First-principles data

| Compound | Space group | System | observed | Method | Remark | Result |
|---|---|---|---|---|---|---|
| RhPtRuAl3 | P4mm, no. 99 | - | - | DFT-PBE | - | density of states within about 0.2 eV of the Fermi energy 0.234 states/eV per atom |
| body-centered cubic Li | - | biaxially strained by -0.75% in the (111) plane | unstrained Li (Im-3m): plasma energy = 6.4 eV (Drude fit to optical data), plasma energy = 6.4 eV (by fitting optical data) | DFT-r2SCAN | - | density of states within about 0.2 eV of the Fermi energy 0.437 states/eV per atom; Fermi velocity averaged over the Fermi surface 9.302 10⁵ m/s; polarization-averaged intraband plasma energy 6.984 eV; intraband plasma frequency ωp (E ∥ ab) 7.002 eV; free-carrier plasma energy in the c direction 6.947 eV; orientationally averaged ρλ figure of merit 9.602 10⁻¹⁶ Ω m² |
| AsAlNP | Pmm2, no. 25 | - | - | DFT-PBE | - | density of states within about 0.2 eV of the Fermi energy 0.200 states/eV per atom; Fermi velocity averaged over the Fermi surface 6.319 10⁵ m/s |
| hexagonal MgB2 | - | - | plasma energy = 6.3 eV (in the basal plane, 295 K, ellipsometry and reflectivity), plasma energy = 6.3 eV (roughly, along c, from the spectral weight below 1.7 eV, at room temperature, by ellipsometry and reflectivity, on a single crystal) | DFT-r2SCAN | - | density of states within about 0.2 eV of the Fermi energy 0.218 states/eV per atom; Fermi velocity averaged over the Fermi surface 8.698 10⁵ m/s; polarization-averaged intraband plasma energy 7.116 eV; intraband plasma frequency ωp (E ∥ ab) 7.294 eV; free-carrier plasma energy in the c direction 6.746 eV; orientationally averaged ρλ figure of merit 9.253 10⁻¹⁶ Ω m² |
| CoCuAl2 | Fm-3m | - | - | WC | - | density of states within about 0.2 eV of the Fermi energy 0.509 states/eV per atom; Fermi velocity averaged over the Fermi surface 5.610 10⁵ m/s |
| BP | P6_3/mmc, no. 194 | - | - | GFN1-xTB (tight binding) | doubtful: it relaxed to a cell whose proportions differ from the given one's by over 8% | density of states within about 0.2 eV of the Fermi energy 0.455 states/eV per atom; Fermi velocity averaged over the Fermi surface 8.796 10⁵ m/s; E − EWZ 1063 meV/atom |
| rock-salt ScN | Fm-3m | +2.4% uniaxial strain along [110] | - | DFT-PBEsol | - | density of states within about 0.2 eV of the Fermi energy 0.029 states/eV per atom; elastic strain energy 7.656 meV/atom; σ_uniaxial (tensile > 0) 9.024 GPa |
| Pt | Fm-3m | - | plasma energy = 5.15 eV (Drude fit by eye to infrared optical constants) | DFT-PBEsol | - | density of states within about 0.2 eV of the Fermi energy 1.764 states/eV per atom; Fermi velocity averaged over the Fermi surface 4.378 10⁵ m/s; polarization-averaged intraband plasma energy 8.922 eV; orientationally averaged ρλ figure of merit 3.416 10⁻¹⁶ Ω m² |
| body-centered cubic Na | - | pressure: 2 GPa | Na (Im-3m) at ambient pressure: plasma energy = 5.7 eV (by fitting optical data) | WC | - | density of states within about 0.2 eV of the Fermi energy 0.403 states/eV per atom; Fermi velocity averaged over the Fermi surface 11.47 10⁵ m/s; polarization-averaged intraband plasma energy 6.631 eV; orientationally averaged ρλ figure of merit 12.46 10⁻¹⁶ Ω m² |
| Ni3SnIn2 | P-6m2, no. 187 | - | - | DFT-PBE | - | density of states within about 0.2 eV of the Fermi energy 0.511 states/eV per atom |
| LaAu2B2 | I4/mmm | - | - | DFT-PBE | - | density of states within about 0.2 eV of the Fermi energy 0.315 states/eV per atom |
| 1T-LiTiSe2 | - | - | - | DFT-r2SCAN | - | density of states within about 0.2 eV of the Fermi energy 0.627 states/eV per atom; Fermi velocity averaged over the Fermi surface 3.147 10⁵ m/s |
| γ-MoC | P-6m2 | +1.5% uniaxial strain along [11-20], other dimensions held | - | DFT (LDA) | - | density of states within about 0.2 eV of the Fermi energy 0.214 states/eV per atom; Fermi velocity averaged over the Fermi surface 5.664 10⁵ m/s |
| HfMoC | P3m1 | - | - | DFT-PBEsol | - | density of states within about 0.2 eV of the Fermi energy 0.676 states/eV per atom; Fermi velocity averaged over the Fermi surface 2.193 10⁵ m/s; polarization-averaged intraband plasma energy 2.452 eV; intraband plasma frequency ωp (E ∥ ab) 2.555 eV; free-carrier plasma energy in the c direction 2.231 eV; orientationally averaged ρλ figure of merit 18.55 10⁻¹⁶ Ω m² |
| Hf2CSn | P6_3/mmc, no. 194 | with the lattice vectors of Nb2CSn | - | WC | - | density of states within about 0.2 eV of the Fermi energy 0.319 states/eV per atom |
| Ni3Sn2S2 | R-3m, no. 166 | with the lattice vectors of Rh3Sn2S2 | - | DFT-PBE | - | density of states within about 0.2 eV of the Fermi energy 0.509 states/eV per atom |